| Compound | Space group | System | Method | Remark | Result | measured |
|---|---|---|---|---|---|---|
| monoclinic Tl$_2$ZnZrS$_4$ | C2/m | +3% biaxial strain in the (001) plane, other dimensions held | PBE | - | hole effective mass (harmonic mean over directions) 0.667 mₑ; energy difference ΔE with respect to the unstrained lattice 10.71 meV per atom; average in-plane stress (tensile positive) 2.193 GPa | - |
| orthorhombic SnWO$_5$ | Pmn2$_1$ | - | WC | - | ΔE$_f$ -1.78 eV atom⁻¹ | - |
| cubic Te | Pm$\bar{3}$m | +1.5% biaxial strain in the (110) plane | MS2 | - | volume 30.9 Å³ per atom | unstrained Te (P3121): volume = 34.00 Å³/atom (diffraction) |
| sinoite (Si$_2$N$_2$O) | - | +1% uniaxial strain along [100] | HSE06 | - | calculated min. direct gap 6.361 eV | - |
| tetragonal RuIrCuPt | P4mm | - | rSCAN | - | ΔE$_f$ -0.05 eV atom⁻¹ | - |
| rhombohedral LaNdH$_6$ | R$\bar{3}$m | +1.5% biaxial strain in the (0001) plane | PBEsol | - | magnetization M 0.39 μB per atom | - |
| monoclinic CoNi$_5$Al$_6$ | P2/m | -2.4% biaxial strain in the (001) plane | MACE-MPA-0 (machine-learned potential) | - | energy difference ΔE with respect to the unstrained lattice 10.30 meV per atom; average in-plane stress (tensile positive) -5.531 GPa | - |
| orthorhombic NbZr$_2$O$_6$ | Immm | -1.6% biaxial strain in the (001) plane | PET-MAD-S 1.6 (machine-learned potential) | - | volume 10.5 Å³ per atom | - |
| B4 ZnO | - | - | PBE+D3(BJ) | - | calculated VBM–CBM gap 0.77 eV | band gap = 3.2 eV (wurtzite) |
| rhombohedral Co$_2$PdNi$_2$ | R$\bar{3}$m | +2% biaxial strain in the (0001) plane | PBEsol | - | electronic DOS in a window of about ±0.2 eV centered on the Fermi energy 1.305 states/eV per atom; spin polarization ratio near the Fermi energy -74.76 %; largest local magnetic moment (spin contribution) 1.790 Bohr magnetons; energy difference ΔE with respect to the unstrained lattice 11.84 meV per atom; average in-plane stress (tensile positive) 8.085 GPa | - |
| monoclinic ordered In$_{0.8}$Ga$_{0.2}$P$_{0.2}$Sb$_{0.8}$ | Cm | -2% biaxial strain in the (010) plane | LDA | - | calculated VBM–CBM gap 0.00 eV | - |
| trigonal Ga$_2$NP | P3m1 | -2% biaxial strain in the (0001) plane | PET-OMat-S (machine-learned potential) | - | energy difference ΔE with respect to the unstrained lattice 8.761 meV per atom; average in-plane stress (tensile positive) -4.283 GPa | - |
| cubic Ge$_3$N$_4$ | I$\bar{4}$3d | at 6 GPa | PBEsol | - | volume 10.9 Å³ per atom | - |
| tetragonal TiSi | P4/nmm | - | PBEsol | - | lowest zone-center optical phonon frequency (negative if imaginary) -92.89 cm-1 | - |
| cubic NbWCo$_4$ | F$\bar{4}$3m | - | SevenNet-0 (machine-learned potential) | - | lowest zone-center optical phonon frequency (negative if imaginary) 68.24 cm-1 | - |
| M-YNbO$_4$ | - | at 5 GPa | HSE06@PBE | - | calculated min. direct gap 5.814 eV | YNbO4 (C2/c) at ambient pressure: optical gap = 4.4 eV (luminescence excitation spectrum) |
| monoclinic ordered Sc$_{0.25}$Al$_{0.25}$In$_{0.5}$N | P2/m | +2% biaxial strain in the (001) plane, other dimensions held | PBE | doubtful | static ε$_r$ 121.2 | - |
| tetragonal ordered Mg$_{0.5}$Cd$_{0.25}$Zn$_{0.25}$O | P4mm | - | r2SCAN+D4 | - | hole effective mass (harmonic mean over directions) 0.677 mₑ | - |
| Cd2CrPO6 | Cmcm | - | PBE+U | - | magnetization M 0.00 μB per atom | - |
| inverse perovskite La$_3$InN | - | - | r2SCAN | - | volume 27.1 Å³ per atom | volume = 26.96 Å³/atom (diffraction) |
| trigonal Hg$_3$S$_2$Te | P3m1 | on the lattice of Cd3S2Te | r2SCAN | - | calculated VBM–CBM gap 0.00 eV | - |
| monoclinic Na$_2$LaYO$_4$ | C2/m | -2% uniaxial strain along [100] | PBE | - | volume 15.2 Å³ per atom | - |
| tetragonal ordered K$_{0.5}$Na$_{0.5}$AlTe$_2$ | I422 | +1.5% uniaxial strain along [001] | vdW-DF-cx | - | calculated VBM–CBM gap 1.48 eV | - |
| WMoN2 | P-3m1 | - | MACE-MPA-0 (machine-learned potential) | without LO-TO splitting | top zone-centre optical mode 633 cm-1 | - |
| hexagonal MgSc$_2$C$_2$ | P$\bar{6}$m2 | +1% biaxial strain in the (0001) plane | PBE | doubtful: the gap is so narrow that the bands may be crossed or inverted | calculated VBM–CBM gap 0.14 eV | - |
| fcc Al | - | +2% uniaxial strain along [111] | EAM (force field) | - | energy difference ΔE with respect to the unstrained lattice 1.810 meV per atom; uniaxial stress (tension positive) 1.836 GPa | - |
| NaBaZrBiO6 | P4/nmm | -1.5% uniaxial strain along [110] | r2SCAN | - | mean transverse strain ε$_{trans}$ 0.295 % | - |
| K2Au2I3F3 | Fmm2 | - | PBE | - | volume 36.4 Å³ per atom | - |
| cubic MoO$_3$ | Pm$\bar{3}$m | - | PBE | doubtful | volume 13.9 Å³ per atom | MoO3 (Pnma): volume = 12.69 Å³/atom (diffraction) |
| trigonal ordered W$_{0.5}$Mo$_{0.5}$SSe | P$\bar{3}$m1 | +1% uniaxial strain along [1-100] | r2SCAN+D3(BJ) | - | a-axis length 3.256 Å; lattice parameter c 25.38 Å; ρ 7.197 g/cc; mean nearest-neighbour (NN) spacing 2.447 Å; minimum first-shell distance around Mo 2.408 Å; maximum distance from Mo to its first-shell neighbors 2.527 Å | - |
| orthorhombic CuFeNi$_6$ | Cmmm | - | PBEsol | - | volume 10.6 Å³ per atom | - |
| eulytine (Bi$_4$Si$_3$O$_{12}$) | - | - | PBEsol | - | volume 14.3 Å³ per atom | volume = 14.28 Å³/atom (diffraction) |